First-principles data

fcc metallic rhodium was studied in PET-MAD-S 1.6 (machine-learned potential), where its G_VRH equals 147.4 GPa, its modulus of elasticity (Hill average) equals 366.6 GPa, its elastic stiffness coefficient c11 equals 388.3 GPa, its elastic stiffness coefficient c12 equals 163.3 GPa and its elastic stiffness coefficient c44 equals 176.7 GPa. In experiments on it, the shear modulus is 150 GPa (fcc, 293 K), the Young's modulus is 386 GPa (293 K, 99% purity), the C11 is 412.6 GPa (single crystal, 300 K), the C12 is 194 GPa (fcc, 300 K) and the C44 is 184 GPa (fcc, 300 K).
Mo₂Zr₂C₃Si in P6₃mc ([0001] axis strained uniaxially by -2%) was studied in DFT-r2SCAN, where its strain averaged over the two transverse directions equals 0.618 %.